With MACE-MPA-0 (machine-learned potential), we obtain for GaIn5P4Sb2 (space group No. 25) (+0.8% biaxial strain parallel to (010)) a mean atomic volume of 28.7 A^3/atom.

Calculations on In3Ti5 (space group No. 65) with r²SCAN yield a mass density of 6.522 g/cm³, an average nearest-neighbor distance ⟨d_NN⟩ of 2.912 Å, a lattice parameter a of 8.417 Å, a unit-cell parameter b of 8.518 Å, a length of lattice vector c of 4.146 Å and a mean bond length between the In site and its 12 nearest neighbours of 2.986 Å.

Calculations on C4H5N3S (space group No. 2) with rVV10 yield a mean atomic volume of 10.5 A^3/atom. In the lab, it shows a volume of 10.78 Å³/atom (113 K, diffraction).

Calculations on GaCoRhHf (space group No. 216) with rMS-RPBEl yield a density of states N(E) averaged over approximately E_F ± 0.2 eV of 0.291 states/eV per atom, a ⟨v_F⟩ of 4.728 10⁵ m/s, a spin polarisation of the electronic states near the Fermi level of 93.70 % and a highest spin magnetic moment among all atomic sites of 1.117 μB.

Calculations on SnGe5Pb2 (space group Pmm2) (-0.75% uniaxial strain along [001]) with r²SCAN yield a mean atomic volume of 28.6 A^3/atom.

Calculations on TaB (space group Cmcm) with r²SCAN yield a lattice parameter a of 3.282 Å, a unit-cell parameter b of 8.693 Å, a length of lattice vector c of 3.157 Å, a mass density of 14.14 g/cm³, an average nearest-neighbor distance ⟨d_NN⟩ of 2.143 Å and a minimum first-shell distance around Ta of 2.396 Å. Experiment gives it a = 3.276, b = 8.669, c = 3.157 Å (diffraction, on the paper's own axes) and a density of 14190 kg/m³ (CrB type).

Calculations on BePb2STe2 (space group No. 139) with SevenNet-0 (machine-learned potential) yield a mean atomic volume of 30.8 A^3/atom.

With PBEsol+DMFT, we obtain for NiAl3Co4 (space group No. 71) a largest long-lived d-shell local moment in the paramagnetic state of 1.024 μB, a largest instantaneous d-shell magnetic moment of 1.645 μB and a mass enhancement m*/m of 2.807.

Calculations on C4H8N10O8 (space group No. 2) with rVV10 (remark: without LO-TO splitting) yield a highest Γ-point phonon frequency of 3344 cm^-1.

With PET-OMat-S (machine-learned potential), we obtain for Al2Pt4MnMo (space group No. 99) a compression modulus of 185 GPa.

Calculations on Cu5HF4 (space group No. 166) with r²SCAN yield a density of states N(E) averaged over approximately E_F ± 0.2 eV of 0.294 states/eV per atom.

Calculations on AlZnBa2 (space group No. 44) with MACE-MPA-0 (machine-learned potential) yield a lowest q = 0 optical phonon frequency ν_opt (minus sign if imaginary) of 41.29 cm^-1.

With r²SCAN, we obtain for Sc2NiIn8 (space group P4/mmm) a lattice parameter a of 4.510 Å, a length of lattice vector c of 11.74 Å, a mass density of 7.422 g/cm³ and an average nearest-neighbor distance ⟨d_NN⟩ of 2.935 Å.

Calculations on C4H10NO5Re (space group No. 29) (pressure: 1.5 GPa) with r2SCAN+D3(BJ) (remark: doubtful) yield a harmonic average of the effective mass of holes over crystal directions of 6.946 m0.

Calculations on CdLiI3 (space group No. 12) (uniaxially strained by +0.8% along [100]) with PBEsol+D3 yield a calculated E_g^dir of 2.591 eV.

Calculations on C10H18 (space group No. 14) with DD-r2SCANH yield a calculated E_g^dir of 9.625 eV.

With HSE, we obtain for ZnNa2SiS4 (space group No. 7) (keeping the Ag2ZnSiS4 lattice) a calculated band gap E_g of 4.81 eV.

Calculations on wurtz-kesterite ZnAg2SiS4 with r²SCAN yield a CBM effective mass of 0.22 m0.

With HSE, we obtain for Co2CuFeLa4Ge8 (space group No. 8) (-4.5% biaxial strain parallel to (001)) a mean atomic volume of 18.3 A^3/atom.

With LDA+SOC, we obtain for CrRaF6 (space group No. 166) a total magnetic moment per atom of 0.25 μ_B/atom.

Calculations on LaCoAs (space group I41md) with MACE-MPA-0 (machine-learned potential) yield a heat of formation of -0.89 eV per atom.

Calculations on Ni3Mo2Al (space group P4/mmm) with MACE-MPA-0 (machine-learned potential) yield a stiffness matrix element C44 of 131.1 GPa, a ν (Hill average) of 0.329, a longitudinal wave velocity of the polycrystalline aggregate of 6.171 km s⁻¹, an aggregate shear-wave velocity V_S of 3.116 km s⁻¹ and a θ_D^el of 445.9 K.

Calculations on ZrS3 (zirconium trisulfide) (space group No. 63) (pressure: 3 GPa) with rev-vdW-DF2 yield a mean atomic volume of 19.8 A^3/atom.

With vdW-DF-cx, we obtain for CSi5 (space group No. 155) (remark: doubtful: it includes the strain energy of another functional's geometry) a heat of formation of 0.24 eV per atom.